Computed values

tetragonal lutetium tantalate in #141 by PBEsol -> lowest optical-branch frequency at the BZ center (negative for an imaginary mode) 61.29 1/cm, one-third of the trace of the high-frequency dielectric tensor 3.991, n_avg (long-wavelength limit, mean over directions) 1.998, linear birefringence (e-ray index minus o-ray index) 0.134 [expt.: LuTaO4 (M'-type fergusonite, P2/a, P2/c): electronic permittivity 4.18 (ceramic, 300 K, infrared reflectivity fit)]